compound  symmetry  case  method  remark  result  measured
SnGeSi4(010) surface  #44  hydrogen-terminated film, 6.0 Å thick  HSE06@PBE  -  conduction band minimum below the vacuum level 3.17 eV  -
Ta2NbSi6(001) surface  #21  d_slab = 6.6 Å  vdW-DF-C09  -  work function 4.22 eV  -
HfZrTi2O8  I-4  neutral Cu interstitial, 24-atom cell  DFT (PBEsol)  doubtful  net spin magnetisation per cell 0.316 μB; maximum local spin moment 0.232 μB  -
HfZrPtS6  -  S(Pt)× in a sheet, 36-atom simulation cell  vdW-DF2  doubtful  conduction band minimum below the vacuum level 5.10 eV  -
BaCaZnN2  Cmcm  -  MACE-MPA-0 (machine-learned potential)  -  V/N 20.0 Å³/atom  -
YSc2In2N5(010) surface  #44  d_slab = 9.4 Å  PET-OMAD-S+D3(BJ) (machine-learned potential)  -  surface energy 1.54 J/m²  -
Ga4Al2P3As3  #156  Ge(P) (site 3 of 3), substituted fraction x = 1/9  DFT (PBEsol)  doubtful  net spin magnetisation per cell 0.194 μB; maximum local spin moment 0.023 μB  -
TiS2  I-42d  (110) surface, 5.7 Å film  DFT (PBEsol)  -  surface energy -0.08 J/m²  -
Ta2NbC3  #139  -  DFT (PBEsol)  -  density of states within about 0.2 eV of the Fermi energy 0.283 states/eV per atom  -
NbVO4  #109  v(Nb)×, 36-atom simulation cell  DFT (PBEsol)  -  density of states within about 0.4 eV of the Fermi energy 0.312 states/eV per atom; DOS spin polarization near EF 75.56 %; net spin magnetisation per cell 7 μB; maximum local spin moment 1.229 μB  -
ordered Sn0.5Ge0.5O2  #65  -  DFT-LDA  -  calculated smallest direct gap 0.655 eV  -
WGeSi  #107  -  MS2  -  density of states within about 0.4 eV of the Fermi energy 0.200 states/eV per atom  -
RbO  Immm  -  HSE03  -  calculated bandgap 3.16 eV  -
ordered Mg0.5Zn0.5O  #166  V(Mg)×, 28-atom host supercell, chemical potentials taken from the elemental phases  SevenNet-0 (machine-learned potential)  -  E_f 6.47 eV  -
copper(001) surface  #225  d_slab = 8.9 Å  DFT (PBEsol)  -  work function 4.63 eV  work function 4.59 eV (fcc, single crystal, (001) face)
WTiC2  P-6m2  -  DFT (PBEsol)  -  density of states within about 0.4 eV of the Fermi energy 0.389 states/eV per atom  -
ordered W0.5Mo0.5O2  #8  isolated sheet, thickness of 2 layers  HSEsol  -  conduction band minimum below the vacuum level 5.53 eV  -
MnCoB4  #25  -  RPBE  -  density of states within about 0.2 eV of the Fermi energy 0.263 states/eV per atom  -
FeMn  #221  -  DFT-LDA  -  density of states within about 0.4 eV of the Fermi energy 1.502 states/eV per atom; DOS spin polarization near EF 48.99 %; maximum local spin moment 1.556 μB  -
BaSrCuO2Br(11-20) surface  #160  d_slab = 6.1 Å  DFT (PBE)  -  calculated smallest direct gap 1.294 eV  -
Ti2Sn2S7Se  #156  Sn(Ti)× (next to 6 S), 36-atom host supercell, chemical potentials taken from the elemental phases  MACE-MPA-0+D3(BJ) (machine-learned potential)  -  E_f 2.65 eV  -
rock-salt ScS  Fm-3m  -  r2SCAN meta-GGA  -  V/N 17.8 Å³/atom  volume 17.23 Å³/atom (diffraction)
ordered Ge0.5Si0.5O2(001) surface  #113  d_slab = 16.7 Å  HSE06@PBE  -  conduction band minimum below the vacuum level 5.00 eV  -
θ-iron carbide(100) surface  -  d_slab = 10.0 Å  DFT (PBE)  -  net magnetic moment μ 1.51 μB/atom  -